{"compound": "NaCl-type lithium iodide", "system": "ε_[001] = +1%, uniaxial", "lab value": "unstrained LiI (B1, Fm-3m): density = 4.06 g/cm³", "method": "DFT-PBEsol", "density [g/cm³]": 4.303, "mean distance to the nearest neighbour [Å]": 2.944, "shortest distance from I to its first shell of neighbours [Å]": 2.944, "longest distance from I to its first shell of neighbours [Å]": 2.980, "mean transverse strain [%]": -0.218}
{"compound": "C15 Mo2Zr", "system": "at 10 GPa", "lab value": "Mo2Zr (Fd-3m) at ambient pressure: volume = 18.36 Å³/atom (diffraction)", "method": "vdW-DF-C09", "volume [Å³ per atom]": 17.1}
{"compound": "B2 BePd", "space_group": "Pm-3m", "method": "DFT-r2SCAN", "elastic Debye temperature [K]": 422.9}
{"compound": "MoN2Nb", "space_group": "Imm2", "method": "DFT-PBEsol", "bulk modulus [GPa]": 358}
{"compound": "C2HfSi", "space_group": "R3m", "method": "MACE-MPA-0 (machine-learned potential)", "volume [Å³ per atom]": 13.5}
{"compound": "LaAuGe", "space_group": "P63mc", "system": "-1.5% biaxial strain in the (0001) plane", "lab value": "unstrained LaAuGe (P63mc): volume = 23.45 Å³/atom (diffraction)", "method": "DFT-PBEsol", "volume [Å³ per atom]": 22.8}
{"compound": "vanadium diboride (VB2)", "space_group": "P6/mmm", "system": "fixed TaB2 cell", "method": "DFT-r2SCAN", "resistivity times mean free path, ρλ (mean over directions) [10⁻¹⁶ Ω m²]": 7.779, "resistivity times mean free path, ρλ (in the basal plane) [10⁻¹⁶ Ω m²]": 8.750, "resistivity times mean free path, ρλ (along c) [10⁻¹⁶ Ω m²]": 6.367, "Poisson's ratio (Hill average)": 0.120, "longitudinal speed of sound in a polycrystal [km/s]": 8.799, "transverse speed of sound in a polycrystal [km/s]": 5.781}
{"compound": "cubic potassium trifluorozincate", "method": "DFT (LDA)", "theoretical band gap [eV]": 3.77}
{"compound": "zinc germanium nitride (ZnGeN2)", "space_group": "R3m", "method": "PET-OMAD-S (machine-learned potential)", "shear modulus (Hill average) [GPa]": 78.55, "Young's modulus (Hill average) [GPa]": 202.1, "elastic constant C11 [GPa]": 283.0, "elastic constant C12 [GPa]": 110.9, "elastic constant C13 [GPa]": 81.28, "elastic constant C33 [GPa]": 308.9}
{"compound": "CdCuSi", "space_group": "P6_3/mmc", "method": "DFT (LDA)", "density of states within about 0.2 eV of the Fermi level [states/eV per atom]": 0.390}
{"compound": "C3Si2Ta", "space_group": "P3m1", "method": "DFT-PBEsol", "elastic constant C33 [GPa]": 435.6, "elastic constant C44 [GPa]": 54.54, "Drude plasma energy (mean over directions) [eV]": 2.764, "Drude plasma energy (in the basal plane) [eV]": 2.647, "Drude plasma energy (along c) [eV]": 2.984, "resistivity times mean free path, ρλ (mean over directions) [10⁻¹⁶ Ω m²]": 19.04}
{"compound": "zincblende cadmium selenide", "system": "ε_[001] = -1.6%, uniaxial", "lab value": "unstrained CdSe (zincblende, F-43m): band gap = 1.7 eV (300 K)", "method": "HSE06@PBE", "theoretical band gap [eV]": 1.33}
{"compound": "CaMg2Sb2", "space_group": "P-3m1", "lab value": "thermal conductivity = 4.55 W/(m K) (polycrystal, 295 K, laser flash)", "method": "DFT-PBEsol", "lowest optical phonon at the zone centre (negative if imaginary) [cm⁻¹]": 77.35, "mean lattice thermal conductivity at 300 K [W/(m K)]": 5.043, "lattice thermal conductivity across the c axis at 300 K [W/(m K)]": 5.037, "lattice thermal conductivity along the c axis at 300 K [W/(m K)]": 5.055, "mean lattice thermal conductivity at 300 K with a single isotope of each element [W/(m K)]": 5.098}
{"compound": "sylvite (potassium chloride)", "system": "at 2 GPa", "lab value": "KCl (NaCl structure, Fm-3m) at ambient pressure: bulk modulus = 17.4 GPa (298 K, adiabatic)", "method": "PET-OMAD-S (machine-learned potential)", "bulk modulus [GPa]": 28}
{"compound": "Sc2InYN4", "space_group": "Cmmm", "method": "mBJ", "theoretical smallest direct gap [eV]": 1.681}
{"compound": "C3Ta2Ti", "space_group": "I4/mmm", "method": "DFT-r2SCAN", "theoretical band gap [eV]": 0.00}